{"compound": "MnO2", "space_group": "Fd-3m", "method": "r2SCAN+U", "average volume per atom [Å3/atom]": 10.9, "expt.": "MnO2 (P42/mnm): volume = 9.25 Å³/atom (diffraction)"}
{"compound": "Rb₂HgF₄(100) slab", "space_group": "I4/mmm, No. 139", "method": "r²SCAN", "specific surface energy [J/m^2]": 0.25}
{"compound": "Ba₂Nb₅O₉(100) slab", "space_group": "P4/mmm, No. 123", "method": "GGA-PBEsol", "specific surface energy [J/m^2]": 1.33}
{"compound": "Sr₅Sn₂N₆", "space_group": "C2/c, No. 15", "method": "HSE", "ΔHf [eV atom⁻¹]": -0.41}
{"compound": "ordered Rb₀.₂₅K₀.₇₅Li₃SiO₄", "space_group": "I4/m, No. 87", "method": "GGA-PBEsol", "average volume per atom [Å3/atom]": 10.9}
{"compound": "AuSO₄ (gold(II) sulfate)", "space_group": "Pbca, No. 61", "system": "niobium at the sulfur position", "method": "the study of a defect in HSE06 (with r2SCAN+rVV10's lattice and size correction)", "donor ionisation energy EC − ED calculated with HSE06 [eV]": 1.97, "acceptor transition level of the defect above the valence band maximum (HSE06) [eV]": 1.82, "distance of the deepest charge transition level from the closer band edge, calculated with HSE06 [eV]": 1.43}
{"compound": "Ba8Ca8Mo7PoF56", "space_group": "P1", "method": "r2SCAN+U", "mass per unit volume [g/cm3]": 4.57, "signed distance to the hull of all other phases (positive above) [meV per atom]": 51}
{"compound": "BaCaGe", "space_group": "Pnma, No. 62", "method": "G₀W₀@r2SCAN (with r2SCAN's spin-orbit coupling added)", "calculated minimum direct band gap (G0W0+SOC) [eV]": 0.73, "calculated G₀W₀+SOC gap difference Eg(direct) − Eg(fundamental) [eV]": 0.00}
{"compound": "double perovskite lanthanum magnesium titanate", "method": "the study of doping limits (r2SCAN, against HSE06's band edges)", "depth of the n-type pinning level below the bottom of the conduction band [eV]": 0.31, "VBM-referenced Fermi energy at the hole-doping limit [eV]": 1.58}
{"compound": "gamma-tin nitride", "method": "a search for surface states (r2SCAN)", "remark": "may differ on a face or cut of like energy", "calculated energy depth to which empty surface states extend into the bandgap [eV]": 0.00, "calculated energy by which filled surface states extend into the bandgap [eV]": 0.96, "calculated energy range of the band gap covered by surface states [eV]": 0.96}
{"compound": "Ca₄NCl₅", "space_group": "C2/m, No. 12", "method": "HSE", "calculated band gap [eV]": 3.85}
{"compound": "Hf₂SiAsTe₂", "space_group": "P4̄m2, No. 115", "method": "r2SCAN+D4", "magnetization M [μB per atom]": 0.00}